Calculated properties

According to optB88-vdW, Hg2Mo2Ni3Ir in I4mm has a calculated E_gap of 0.00 eV. According to PBE0, BaSrGa4Te8 in C222 has a calculated E_gap of 1.82 eV. According to DFT-PBEsol, the (11-20) facet of barium nickel fluoride BaNiF6 in R-3m (t_film = 3.7 Å) has a calculated E_gap of 1.31 eV. At the DFT (LDA) level, a (11-20)-oriented ordered In0.2Ga0.2Al0.6P surface in R3m (t_film = 3.9 Å) shows a calculated E_gap of 2.12 eV. According to optB88-vdW, a film, in (100) orientation, of Sc3SiN (thickness ≈ 9 Å, indices referred to the ordered cell, In substituted for the outermost Sc) has a calculated E_gap of 0.00 eV. According to DFT-r2SCAN, a (10-10)-oriented intermetallic Na3Bi surface in P-3c1 (t_film = 13.5 Å) has a calculated E_gap of 0.22 eV. Experiment gives Na3Bi (6-layer polytype, P63/mmc) a band gap of 0.07 eV (film, 4 layers, 4.5 K, scanning tunnelling spectroscopy). According to HSE12, the cobalt platinum silicide CoPtSi in P4/nmm has a calculated E_gap of 0.00 eV. According to DFT-HSE06, a (10-10)-oriented intermetallic CoPt2Ni surface in R-3m (t_film = 7.7 Å) has a calculated E_gap of 0.00 eV. At the sX-LDA level, a (100)-oriented ZnCd2S2Te surface in Imm2 (t_film = 6.2 Å) (remark: doubtful: the cells may differ in a second way, such as a distortion that only some of them made, so their differences needn't come from the stated change) shows a calculated E_gap of 2.00 eV. At the HISS level, a (110)-oriented intermetallic Sc4CoCu3 surface in P4/mmm (t_film = 11.2 Å) shows a calculated E_gap of 0.00 eV. At the DFT (LDA) level, intermetallic Nb4VSn2 in R-3m shows a calculated E_gap of 0.00 eV. According to CAM-B3LYP, the scandium gallium niobium oxide ScGaNb2O8 in P-1 has a calculated E_gap of 8.09 eV.